chalcopyrite CuGaTe2 | vdW-DF2 | elastic constant C33 51.8 GPa | elastic constant C44 25.7 GPa | elastic constant C66 25.9 GPa
K2NiF4-type Sr2RuO4 | BLYP | elastic constant C33 204 GPa | elastic constant C44 60.2 GPa | elastic constant C66 51.9 GPa; vs observed: C33 = 257.2 GPa (tetragonal layered perovskite, single crystal, 4 K, resonant ultrasound spectroscopy), C44 = 65.7 GPa (300 K, resonant ultrasound spectroscopy), C66 = 65.5 GPa (tetragonal layered perovskite, single crystal, 4 K, resonant ultrasound spectroscopy)
orthorhombic BaMnF4 (space group #36) | vdW-DF3-opt2 | elastic constant C33 62.2 GPa | elastic constant C44 18.8 GPa | elastic constant C66 22.8 GPa
beta-K2SO4 | r²SCAN+D4 | elastic constant C33 64.4 GPa | elastic constant C44 15.2 GPa | elastic constant C66 21.7 GPa